At the r2SCAN meta-GGA level, LaSc2Ga3 (P4/mmm, no. 123) (biaxial ε∥ = -1.6%, (001) plane) shows a volume of 20.8 Å³/atom.
At the SOGGA level, LaAu2Cu2 (I4/mmm, no. 139) shows a calculated E_gap of 0.00 eV.
According to DFT (PBEsol), Ga2Sc2BN5 (Imm2, no. 44) has a hole effective mass (harmonic mean over directions) of 1.048 m_e.
At the HSE06 hybrid DFT level, lead monoxide (Imm2, no. 44) (+1.6% (001) biaxial strain, out-of-plane dimension fixed) shows a calculated Eg^dir of 2.515 eV. Experiment gives unstrained PbO (P4/nmm) a smallest direct gap of 2.84 eV (300 K, optical absorption).
According to MACE-MPA-0+D3(BJ) (machine-learned potential), InGa5As6 (P3m1, no. 156) has an incompressibility of 68 GPa.
According to DFT (PBEsol), AuCu3Hg4 (P4/mmm) (on the lattice of AuCu3Zn4) has a lowest q = 0 optical phonon frequency ν_opt (minus sign if imaginary) of 94.77 cm⁻¹.
According to r2SCAN meta-GGA, Be2Cd3STe4 (Imm2, no. 44) has a unit-cell edge length a of 4.245 angstrom, a unit-cell parameter b of 21.19 angstrom, a lattice constant c of 6.112 angstrom, a mass per unit volume of 5.425 g/cm^3, a mean nearest-neighbor separation of 2.456 angstrom and a distance from cadmium to the closest atom in its first coordination shell of 2.627 angstrom.
At the DFT-LDA level, BaRuSb (P4/nmm) (remark: doubtful: it includes the strain energy of another functional's geometry) shows a formation energy per atom of -0.45 eV/atom.
At the HSE06 hybrid DFT level, ordered PbSe0.2Te0.8 (C2/m, no. 12) shows a volume of 33.5 Å³/atom.
At the DFT (PBEsol) level, ordered Ga0.75Al0.25Sb0.75As0.25 (Cm, no. 8) shows a formation energy per atom of -0.15 eV/atom.
At the DFT (PBEsol) level, ordered KLaS0.5Se1.5 (P3m1, no. 156) shows a volume of 30.6 Å³/atom.
At the optPBE-vdW level, In3GaAl2N6 (P3m1, no. 156) (biaxial ε∥ = +2.4%, (0001) plane) shows a strain energy of 13.22 meV/atom and an avg. in-plane stress (+ = tension) of 6.389 GPa.
According to r²SCAN+D3(BJ), Cs3Au2Br (Immm) has a calculated E_gap of 2.95 eV.
At the HSE06+D3 level, hafnium(IV) selenide (R-3m, no. 166) (at 1 GPa) shows a unit-cell edge length a of 3.717 angstrom, a lattice constant c of 18.86 angstrom, a mass per unit volume of 7.425 g/cm^3, a mean nearest-neighbor separation of 2.653 angstrom, a distance from selenium to the closest atom in its first coordination shell of 2.653 angstrom and a d_max from Se to its first coordination shell of 2.653 angstrom. Experiment gives HfSe2 (P-3m1) at ambient pressure a density of 7.46 g/cm³.
According to Hartree-Fock, Ag2CdGeSeTe3 (Cm, no. 8) (+2% axial strain along [100] at fixed cross-section) (remark: doubtful) has a calculated Eg^dir of 6.178 eV.
According to r2SCAN meta-GGA, Hf2Pd3Ag (P4mm) has a unit-cell edge length a of 3.443 angstrom, a lattice constant c of 8.706 angstrom, a mass per unit volume of 12.62 g/cm^3 and a mean nearest-neighbor separation of 2.789 angstrom.
According to SevenNet-0 (machine-learned potential), VIrRh (P6_3/mmc, no. 194) has a lowest q = 0 optical phonon frequency ν_opt (minus sign if imaginary) of -27.12 cm⁻¹.
According to BEEF-vdW, CdHg3Te4 (Amm2) has a lowest q = 0 optical phonon frequency ν_opt (minus sign if imaginary) of 13.69 cm⁻¹.
At the HSE06 hybrid DFT level, In2Al2N3As (Cmm2, no. 35) shows a formation energy per atom of -0.34 eV/atom.
According to DFT-LDA, Ge3Se4O2 (P1, no. 1) (biaxial ε∥ = -1.2%, (010) plane) has a calculated Eg^dir of 1.318 eV.
According to DFT-LDA, SrB2PtO6 (R-3, no. 148) (at 2 GPa) has a calculated Eg^dir of 2.428 eV.
According to r2SCAN meta-GGA, V6RhNi (Pm-3, no. 200) has a room-temperature resistivity of 73.8 μΩ cm.
According to r2SCAN meta-GGA, BaCaSbF (P4/nmm, no. 129) has a formation energy per atom of -2.31 eV/atom.
According to HSE06 hybrid DFT, GeTi3C3Sn (Amm2) has a formation energy per atom of 0.23 eV/atom.
At the DFT (PBEsol) level, NaRhSSe (R3m, no. 160) (remark: doubtful: two programs disagree under PBEsol) shows a c-axis lattice thermal conductivity at room temperature of 1.522 W/m-K.
According to r2SCAN meta-GGA, zirconium monosilicide (Pm-3m, no. 221) has a volume of 18.2 Å³/atom. Measurements on ZrSi (Cmcm) find a volume of 17.49 Å³/atom (diffraction).
At the HSE06 hybrid DFT level, Zr3InN (Pm-3m, no. 221) shows a volume of 18.1 Å³/atom.
At the r2SCAN meta-GGA level, K3ZnF6 (P-1, no. 2) (biaxial ε∥ = -3%, (001) plane) shows a d_max from F to its first coordination shell of 1.983 angstrom and a strain along the (001) plane normal of 3.924 %.
At the PET-OMat-S (machine-learned potential) level, LiFeI4 (I-4, no. 82) (remark: not the ground state) shows a Voigt–Reuss–Hill shear modulus of 2.24 GPa, an aggregate Young's modulus Y (VRH) of 5.50 GPa, a single-crystal elastic constant C11 of 5.18 GPa, a single-crystal elastic constant C12 of 0.86 GPa, a single-crystal elastic constant C13 of 3.38 GPa and a single-crystal elastic constant C33 of 8.31 GPa.
At the HSE06 hybrid DFT level, Y2AgGa (P4/mmm, no. 123) (in the Y2CuGa lattice) shows a DOS within ~0.2 eV of EF of 0.479 states/eV per atom and an average Fermi velocity of 4.775 10⁵ m/s.
At the rMS-RPBEl level, dimolybdenum nitride (P-31m, no. 162) (in the Nb2N lattice) shows a DOS within ~0.2 eV of EF of 0.689 states/eV per atom.
At the PET-OMAD-S (machine-learned potential) level, ScBiS3 (R3c, no. 161) ([1-100] axis strained uniaxially by +0.8%) (remark: without LO-TO splitting) shows a highest phonon wavenumber at q = 0 (without LO–TO splitting) of 330 cm⁻¹.